DFT results

Compound  Space group  System  Theory  Remark  Result  observed
Pt3Pd4Au  C2/m, #12  neutral Pd-on-Au antisite, cell size N_atoms = 32  OFR2  -  DOS near E_F (about ±0.4 eV) 1.555 states/eV per atom  -
La2SeS3  Pc, #7  -  MACE-MPA-0 (machine-learned potential)  -  ΔH_f -1.8 eV atom⁻¹  -
BaNb7O9  P4/mmm, #123  -  r2SCAN+SOC  -  DOS near E_F (about ±0.4 eV) 0.248 states/eV per atom  -
WCo5  P-62m, #189  (10-10) facet, film thickness 3.8 Å  r²SCAN  doubtful  work function φ 4.5 eV  -
antimony oxysulfide  Cmc21, #36  -  WC  doubtful: it relaxed to a cell whose proportions differ from the given one's by over 8%  ΔH_f -0.6 eV atom⁻¹  -
Ge2C  I41/amd  (110) surface, 3.7 Å film  r²SCAN  -  mean nearest-neighbor separation 1.927 angstrom; z_max − z_min of the slab's atomic positions 2.217 angstrom; shortest interatomic distance d_min 1.847 angstrom  -
TaMoSi2C4  P3m1  (11-20) surface, 4.7 Å film  r²SCAN  -  work function φ 4.8 eV  -
ferroelectric lithium metaniobate  -  Pt on the Nb site, substituted fraction x = 1/8  LDA  -  total spin magnetic moment of the cell 1 Bohr magnetons; largest local magnetic moment (spin contribution) 0.352 Bohr magnetons  -
TaPd6Cu5  Cmmm, #65  -  r²SCAN  -  DOS near E_F (about ±0.4 eV) 0.334 states/eV per atom  -
CaRhN  P4/mmm, #123  -  PET-MAD-S 1.6 (machine-learned potential)  -  elastic tensor component C44 29.70 GPa; VRH Poisson's ratio 0.329  -
MgHgSi2As4  I-4  Te substituting for As, 1 in 20  r2SCAN+rVV10  doubtful: it includes the strain energy of another functional's geometry  ΔE_sub 1.2 eV  -
LaTi2AlO6  Pmc21, #26  neutral vacant O site (site 1 of 4), 40-atom supercell, elemental reference states  PBEsol  -  formation energy E_f 5.4 eV  -
Cu4CdHgSn2Te8  Amm2, #38  -  PBEsol  -  cell volume per atom 29 Å^3/atom  -
Cd3ZnS3Se  Cm, #8  (0 1 0) facet, film thickness 4.1 Å  r2SCAN+D3(BJ)  -  ionisation energy 6.4 eV  -
In2Ga2S3Te  Pm, #6  Pb on the In site (6-fold site), substituted fraction x = 1/8  HSE06  doubtful  calculated largest spacing between adjacent energy levels near the Fermi level 0.559 eV  -
HfTiCu  I4mm, #107  (1 1 0) facet, film thickness 6.4 Å  HSE06  -  calculated electronic band gap 0.0 eV  -
Ag4Al5  P-1, #2  (1 0 0) facet, film thickness 8.1 Å  r²SCAN  -  mean nearest-neighbor separation 2.690 angstrom; z_max − z_min of the slab's atomic positions 7.115 angstrom; shortest interatomic distance d_min 2.666 angstrom  -
Pd2InSb  P-6m2  Ga substituting for Sb, 1 in 8  PBEsol  -  DOS near E_F (about ±0.4 eV) 0.458 states/eV per atom  -
stannite-type Cu2ZnGeTe4  -  Pb on the Ge site, substituted fraction x = 1/4  PBEsol  -  ΔE_sub 0.2 eV  -
Sr2Ca2In2N  I41/amd  -  r2SCAN+D3(BJ)-ATM  doubtful: it includes the strain energy of another functional's geometry  ΔH_f -0.7 eV atom⁻¹  -
La2AlSi  P21/m, #11  (1 0 0) facet, film thickness 17.5 Å  HSE06  doubtful: it includes the strain energy of another functional's geometry  surface formation energy 1.2 J/m^2  -
Ba8ZnGa2  C2/m  (110) surface, 16.4 Å film  HSE06  -  DOS near E_F (about ±0.2 eV) 0.764 states/eV per atom  -
Y2PbTe4  C2/m  (001) surface, 6.8 Å film  HSE12+SOC  doubtful: it includes the strain energy of another functional's geometry  surface formation energy 0.6 J/m^2  -
ZrNiCuAl  P-6m2, #187  (11-20) facet, film thickness 6.2 Å  optPBE-vdW  doubtful: it includes the strain energy of another functional's geometry  surface formation energy 1.9 J/m^2  -
Hf2Ge  I4/mcm, #140  -  HSE06  -  DOS near E_F (about ±0.4 eV) 0.280 states/eV per atom  -
Au2AgIn2Sn  P-4m2  Pd substituting for Sn, 1 in 4  PBEsol  doubtful  ΔE_sub 0.2 eV  -
CaMnCl4  -  2D form  r²SCAN  -  lattice parameter along the a axis 3.882 angstrom; b 6.736 angstrom; vertical height h between the lowest and highest atoms 2.835 angstrom  -
Au2Zn3  P-3m1, #164  Ni on the Au site, substituted fraction x = 1/18  r2SCAN+rVV10  -  DOS near E_F (about ±0.4 eV) 0.334 states/eV per atom  -
caesium lead triiodide  Cmcm, #63  -  BEEF-vdW  -  cell volume per atom 50 Å^3/atom  CsPbI3 (Pnma): volume 44.39 Å³/atom (293 K, diffraction)
Ti6Si2C  P-62m, #189  -  MACE-MPA-0 (machine-learned potential)  -  cell volume per atom 14 Å^3/atom  -
Ca2MnI6  -  Co on the Mn site in a sheet, substituted fraction x = 1/4  HSE12s  -  electron affinity 3.3 eV  -
AlSeI  C2/m  Te substituting for I, 1 in 12  r2SCAN+D3(BJ)  -  lattice parameter along the a axis 15.00 angstrom; b 3.887 angstrom; cell parameter along the c axis 7.151 angstrom; average distance from the dopant atom to the nearest neighboring atom 2.520 angstrom; per-atom volume change ΔV/V_0 -0.185 %  -